Simulation summary

Formula	Symmetry	System	Functional	Remark	Result	measured
CaGa₄O₇	C2/c, no. 15	temperature: 300	GGA-PBEsol	-	κ_L in the highest-conductivity direction (BTE, PBEsol, 300 K) 7.69 W m-1 K-1; PBEsol-BTE mean phonon thermal conductivity at room temperature neglecting phonon-isotope scattering 5.74 W m-1 K-1; PBEsol-BTE ratio of four-phonon to total scattering for heat-transporting modes at room temperature 11.0 %; phonon mean free path at 50% cumulative lattice thermal conductivity at room temperature (BTE, PBEsol) 30.0 nm; PBEsol lattice thermal conductivity κ_a at room temperature from the Peierls–Boltzmann equation 4.84 W m-1 K-1; b-axis lattice thermal conductivity κ_lat at room temperature (PBEsol, phonon BTE) 4.66 W m-1 K-1	-
RbLiZnS₂	I-4m2, no. 119	temperature: 300, grain: 50	GGA-PBEsol	-	κ_L in the highest-conductivity direction (BTE, PBEsol, 300 K) 3.07 W m-1 K-1; PBEsol-BTE mean phonon thermal conductivity at room temperature neglecting phonon-isotope scattering 2.59 W m-1 K-1; PBEsol-BTE ratio of four-phonon to total scattering for heat-transporting modes at room temperature 20.0 %; phonon mean free path at 50% cumulative lattice thermal conductivity at room temperature (BTE, PBEsol) 13.2 nm; PBEsol lattice thermal conductivity κ_a at room temperature from the Peierls–Boltzmann equation 3.07 W m-1 K-1; b-axis lattice thermal conductivity κ_lat at room temperature (PBEsol, phonon BTE) 3.07 W m-1 K-1	-
Dy2TeS2	Immm	temperature: 300	GGA-PBEsol	-	κ_L in the highest-conductivity direction (BTE, PBEsol, 300 K) 3.11 W m-1 K-1; PBEsol-BTE mean phonon thermal conductivity at room temperature neglecting phonon-isotope scattering 2.30 W m-1 K-1; PBEsol-BTE ratio of four-phonon to total scattering for heat-transporting modes at room temperature 25.1 %; phonon mean free path at 50% cumulative lattice thermal conductivity at room temperature (BTE, PBEsol) 10.0 nm; PBEsol lattice thermal conductivity κ_a at room temperature from the Peierls–Boltzmann equation 2.40 W m-1 K-1; b-axis lattice thermal conductivity κ_lat at room temperature (PBEsol, phonon BTE) 3.11 W m-1 K-1	-
greenockite (CdS)	-	temperature: 300	GGA-PBEsol	-	κ_L in the highest-conductivity direction (BTE, PBEsol, 300 K) 13.40 W m-1 K-1; PBEsol-BTE mean phonon thermal conductivity at room temperature neglecting phonon-isotope scattering 13.15 W m-1 K-1; PBEsol-BTE ratio of four-phonon to total scattering for heat-transporting modes at room temperature 37.8 %; phonon mean free path at 50% cumulative lattice thermal conductivity at room temperature (BTE, PBEsol) 136.9 nm; PBEsol lattice thermal conductivity κ_a at room temperature from the Peierls–Boltzmann equation 12.22 W m-1 K-1; b-axis lattice thermal conductivity κ_lat at room temperature (PBEsol, phonon BTE) 12.22 W m-1 K-1	thermal conductivity = 14 W/(m K) (greenockite, in the basal plane)
La₃ScS₆	R-3, no. 148	temperature: 300	GGA-PBEsol	-	κ_L in the highest-conductivity direction (BTE, PBEsol, 300 K) 2.67 W m-1 K-1; PBEsol-BTE mean phonon thermal conductivity at room temperature neglecting phonon-isotope scattering 2.39 W m-1 K-1; PBEsol-BTE ratio of four-phonon to total scattering for heat-transporting modes at room temperature 5.5 %; phonon mean free path at 50% cumulative lattice thermal conductivity at room temperature (BTE, PBEsol) 61.3 nm; PBEsol lattice thermal conductivity κ_a at room temperature from the Peierls–Boltzmann equation 2.67 W m-1 K-1; b-axis lattice thermal conductivity κ_lat at room temperature (PBEsol, phonon BTE) 2.67 W m-1 K-1	-
Ga₂AlN₃	Cmc2₁, no. 36	temperature: 300, grain: 20	GGA-PBEsol	-	κ_L in the highest-conductivity direction (BTE, PBEsol, 300 K) 116.60 W m-1 K-1; PBEsol-BTE mean phonon thermal conductivity at room temperature neglecting phonon-isotope scattering 118.64 W m-1 K-1; PBEsol-BTE ratio of four-phonon to total scattering for heat-transporting modes at room temperature 3.1 %; phonon mean free path at 50% cumulative lattice thermal conductivity at room temperature (BTE, PBEsol) 607.2 nm; PBEsol lattice thermal conductivity κ_a at room temperature from the Peierls–Boltzmann equation 105.48 W m-1 K-1; b-axis lattice thermal conductivity κ_lat at room temperature (PBEsol, phonon BTE) 113.17 W m-1 K-1	-
hexagonal Y₂O₂S	-	temperature: 300	GGA-PBEsol	-	κ_L in the highest-conductivity direction (BTE, PBEsol, 300 K) 17.62 W m-1 K-1; PBEsol-BTE mean phonon thermal conductivity at room temperature neglecting phonon-isotope scattering 15.83 W m-1 K-1; PBEsol-BTE ratio of four-phonon to total scattering for heat-transporting modes at room temperature 3.5 %; phonon mean free path at 50% cumulative lattice thermal conductivity at room temperature (BTE, PBEsol) 60.0 nm; PBEsol lattice thermal conductivity κ_a at room temperature from the Peierls–Boltzmann equation 17.62 W m-1 K-1; b-axis lattice thermal conductivity κ_lat at room temperature (PBEsol, phonon BTE) 17.62 W m-1 K-1	-
Ca3SnN3	R-3	temperature: 300	GGA-PBEsol	-	κ_L in the highest-conductivity direction (BTE, PBEsol, 300 K) 4.44 W m-1 K-1; PBEsol-BTE mean phonon thermal conductivity at room temperature neglecting phonon-isotope scattering 4.09 W m-1 K-1; PBEsol-BTE ratio of four-phonon to total scattering for heat-transporting modes at room temperature 6.5 %; phonon mean free path at 50% cumulative lattice thermal conductivity at room temperature (BTE, PBEsol) 58.4 nm; PBEsol lattice thermal conductivity κ_a at room temperature from the Peierls–Boltzmann equation 4.44 W m-1 K-1; b-axis lattice thermal conductivity κ_lat at room temperature (PBEsol, phonon BTE) 4.44 W m-1 K-1	-
TiGeO₄	Cmmm, no. 65	temperature: 300	GGA-PBEsol	-	κ_L in the highest-conductivity direction (BTE, PBEsol, 300 K) 24.32 W m-1 K-1; PBEsol-BTE mean phonon thermal conductivity at room temperature neglecting phonon-isotope scattering 16.72 W m-1 K-1; PBEsol-BTE ratio of four-phonon to total scattering for heat-transporting modes at room temperature 8.0 %; phonon mean free path at 50% cumulative lattice thermal conductivity at room temperature (BTE, PBEsol) 21.0 nm; PBEsol lattice thermal conductivity κ_a at room temperature from the Peierls–Boltzmann equation 10.65 W m-1 K-1; b-axis lattice thermal conductivity κ_lat at room temperature (PBEsol, phonon BTE) 14.46 W m-1 K-1	-
CuBe₂GaTe₄	I-42m, no. 121	temperature: 300	GGA-PBEsol	-	κ_L in the highest-conductivity direction (BTE, PBEsol, 300 K) 22.62 W m-1 K-1; PBEsol-BTE mean phonon thermal conductivity at room temperature neglecting phonon-isotope scattering 22.74 W m-1 K-1; PBEsol-BTE ratio of four-phonon to total scattering for heat-transporting modes at room temperature 13.0 %; phonon mean free path at 50% cumulative lattice thermal conductivity at room temperature (BTE, PBEsol) 184.1 nm; PBEsol lattice thermal conductivity κ_a at room temperature from the Peierls–Boltzmann equation 22.62 W m-1 K-1; b-axis lattice thermal conductivity κ_lat at room temperature (PBEsol, phonon BTE) 22.62 W m-1 K-1	-
MnO₂	I4/m, no. 87	temperature: 300	GGA-PBEsol	without scattering by spins	κ_L in the highest-conductivity direction (BTE, PBEsol, 300 K) 81.04 W m-1 K-1; PBEsol-BTE mean phonon thermal conductivity at room temperature neglecting phonon-isotope scattering 47.72 W m-1 K-1; PBEsol lattice thermal conductivity κ_a at room temperature from the Peierls–Boltzmann equation 30.99 W m-1 K-1; b-axis lattice thermal conductivity κ_lat at room temperature (PBEsol, phonon BTE) 30.99 W m-1 K-1; κ_lat,c (300 K, BTE, PBEsol) 81.04 W m-1 K-1	thermal conductivity = 0.65 W/(m K) (α, 300 K, n-type, hydrothermally synthesized sample)
ordered chalcopyrite ZnSnP₂	-	temperature: 300	GGA-PBEsol	-	κ_L in the highest-conductivity direction (BTE, PBEsol, 300 K) 40.04 W m-1 K-1; PBEsol-BTE mean phonon thermal conductivity at room temperature neglecting phonon-isotope scattering 44.94 W m-1 K-1; PBEsol-BTE ratio of four-phonon to total scattering for heat-transporting modes at room temperature 19.8 %; phonon mean free path at 50% cumulative lattice thermal conductivity at room temperature (BTE, PBEsol) 489.4 nm; PBEsol lattice thermal conductivity κ_a at room temperature from the Peierls–Boltzmann equation 38.57 W m-1 K-1; b-axis lattice thermal conductivity κ_lat at room temperature (PBEsol, phonon BTE) 38.57 W m-1 K-1	thermal conductivity = 4.2 W/(m K) (polycrystal, 300 K, flash thermal diffusivity)